DFT results

crystal; space group; system; method; calculated band gap [eV]; experiment
NaAlSi; P4/nmm, tetragonal; (100) slab, 12.3 Å film; DFT (LDA); 0.0; bulk NaAlSi (P4/nmm): band gap 0 eV (a metal, no gap)
NaLiTiF₆; P312, trigonal; -; DFT-HSE06; 7.1; -
BaAu₂GaAl; I4̄m2, tetragonal; -; WC; 0.0; -
NaAgC₂; P4/mmm, tetragonal; -; GW (G₀W₀@r²SCAN); 2.5; -
ordered Zr₀.₂₅Ti₀.₇₅Te₃; Cm, monoclinic; -; HSEsol; 0.0; -
Cs3Rb3Bi2; P3m1; (11-20) surface, 12.9 Å film; DFT-r2SCAN; 0.2; -
Ti₂Co₃NiGe₄; C222, orthorhombic; -; DFT-r2SCAN; 0.0; -
Ca₄CoNi₃O₄; Fmmm, orthorhombic; -; DFT-HSE06; 0.0; -